Calculated properties

compound	symmetry	system	method	remark	result	measured
CrRuCoGa	P-43m	-	GGA-PBE	-	maximum local spin moment 1.690 Bohr magnetons	-
hexagonal gadolinium oxide	P-3m1, trigonal	-	HSE	-	maximum local spin moment 6.844 Bohr magnetons	-
lanthanum manganese tin oxide (La3MnSnO8)	No. 63	-	PBE+U	-	maximum local spin moment 2.080 Bohr magnetons	-
Li3Fe3NbO8	R-3m	-	PBE+U	-	maximum local spin moment 4.041 Bohr magnetons; electronic density of states near the Fermi level (within about 0.4 eV) 0.232 states/eV per atom; spin polarization near the Fermi level -100 %	-
Ni<sub>4</sub>Nb<sub>9</sub>Ge	I4/mcm, tetragonal	-	GGA-PBE	-	maximum local spin moment 0.000 Bohr magnetons	-
HgMn<sub>11</sub>O<sub>16</sub>	C2, monoclinic	-	PBE+U	-	maximum local spin moment 4.570 Bohr magnetons	-
InZn<sub>3</sub>Co<sub>4</sub>Sc<sub>4</sub>	Amm2, orthorhombic	-	GGA-PBE	-	maximum local spin moment 1.190 Bohr magnetons	-
AlB2-type erbium disilicide	-	-	GGA-PBEsol	-	maximum local spin moment 2.369 Bohr magnetons	-
MnNa<sub>6</sub>O<sub>4</sub>	P6<sub>3</sub>mc, hexagonal	-	GGA-PBE	-	maximum local spin moment 4.106 Bohr magnetons	-
Co3O4	Fd-3m	-	LDA (VWN)	-	maximum local spin moment 2.131 Bohr magnetons	ordered moment 3.26 μB (spinel, for Co, 4.2 K, Co2+ on tetrahedral A sites)
lead manganese tungstate	R-3m	-	r²SCAN	-	maximum local spin moment 4.500 Bohr magnetons	-
Fe<sub>2</sub>CaS<sub>4</sub>	I4<sub>1</sub>/amd, tetragonal	under 3 GPa pressure	revPBE	-	maximum local spin moment 1.331 Bohr magnetons	-
MnNaAsO<sub>4</sub>	Pnma, orthorhombic	+1.2% [010]/[100] shear strain	GGA-PBE	not the ground state	maximum local spin moment 4.101 Bohr magnetons; energy relative to the unstrained structure 0.159 meV per atom; shearing stress 0.343 GPa	-
K2NiF4-type potassium tetrafluoromanganate(II)	-	ε<sub>biax</sub> = +1% in the (001) plane	GGA-PBEsol	-	maximum local spin moment 4.061 Bohr magnetons; energy relative to the unstrained structure 0.751 meV per atom; avg. in-plane stress (+ = tension) 0.750 GPa	unstrained K2MnF4 (K2NiF4 type, I4/mmm): ordered moment 4.54 μB (single crystal, for Mn, 4.2 K, neutron scattering)
CoKGe<sub>2</sub>O<sub>6</sub>	C2/c, monoclinic	-	PBE+U	-	maximum local spin moment 3.060 Bohr magnetons	-
NaFeSe2	C2221	-	GGA-PBEsol	-	maximum local spin moment 2.928 Bohr magnetons	-
Zn2Cr3CoO8	C2/m	-	r²SCAN	-	maximum local spin moment 2.870 Bohr magnetons	-
MnBiSbTe4	-	sheet	GGA-PBEsol	-	maximum local spin moment 4.022 Bohr magnetons	-
K2CoPtF6	P4/mmm	-	GGA-PBEsol	-	maximum local spin moment 2.441 Bohr magnetons	-
SnMn<sub>3</sub>	P6<sub>3</sub>/mmc, hexagonal	ε<sub>biax</sub> = -0.5% in the (0001) plane	GGA-PBEsol	-	maximum local spin moment 1.651 Bohr magnetons; energy relative to the unstrained structure 0.857 meV per atom; avg. in-plane stress (+ = tension) -1.822 GPa	unstrained SnMn3 (P63/mmc): ordered moment 3 μB (for Mn, by neutron diffraction)
AlRuLa<sub>2</sub>O<sub>6</sub>	P4/mmm, tetragonal	-	revPBE	doubtful	maximum local spin moment 0.489 Bohr magnetons	-
VTiO<sub>4</sub>	Cmmm, orthorhombic	-	PBEsol+U	-	maximum local spin moment 1.028 Bohr magnetons	-
GaNiBO<sub>4</sub>	Pnma, orthorhombic	-	PBE+U	-	maximum local spin moment 1.800 Bohr magnetons	-
CFTSe (Cu<sub>2</sub>FeSnSe<sub>4</sub>)	I-42m, tetragonal	ε<sub>biax</sub> = +1% in the (001) plane	HSE03	-	maximum local spin moment 3.347 Bohr magnetons	-